| compound | symmetry | case | functional | remark | result | expt. |
|---|---|---|---|---|---|---|
| trigonal SrCd2As2 | P-3m1 | - | SevenNet-0 (machine-learned potential) | - | volume 27 Å³ per atom | - |
| orthorhombic Pb2FeTaO6 | Pmm2 | -1% [001] uniaxial strain | DFT-r2SCAN | not the ground state | maximum site-projected spin moment 4.123 μ_B | unstrained Pb2FeTaO6 (alloy, R3m): ordered moment 3.08 μB (for Fe, 10 K, neutron powder diffraction) |